Simulation summary

Crystal & Space group & Case & Method & Remark & Highest zone-center phonon [cm-1] & measured \\
\hline
monoclinic ZrReSn₂S₈ & No. 12 & - & PBEsol & without LO-TO splitting & 356 & - \\
rhombohedral AgInTe₂ & No. 160 & - & PBEsol & without LO-TO splitting & 179 & AgInTe2 (I-42d): highest zone-centre phonon 168 cm⁻¹ (far-infrared reflectivity) \\
stannite-type Cu₂ZnGeS₄ & - & +2.4% uniaxial deformation along [001] & MACE-MPA-0+D3(BJ) (machine-learned potential) & without LO-TO splitting & 353 & - \\
Pd7Sb & Fm-3m & - & HSEsol & without LO-TO splitting & 234 & - \\
trigonal ZnO & No. 156 & - & r²SCAN & without LO-TO splitting & 560 & ZnO (P63mc): highest zone-centre phonon 552 cm⁻¹ (the silent B1 mode, at 10 K, by inelastic neutron scattering, on a single crystal) \\
orthorhombic CuPbSeTe & No. 31 & - & r2SCAN+rVV10 & without LO-TO splitting & 233 & - \\
HfVSe2Te2 & P2/m & - & r2SCAN+D3(BJ) & without LO-TO splitting & 240 & - \\
rhombohedral Pb₃SnSe₃Te & No. 160 & - & PET-OMat-S (machine-learned potential) & without LO-TO splitting & 148 & - \\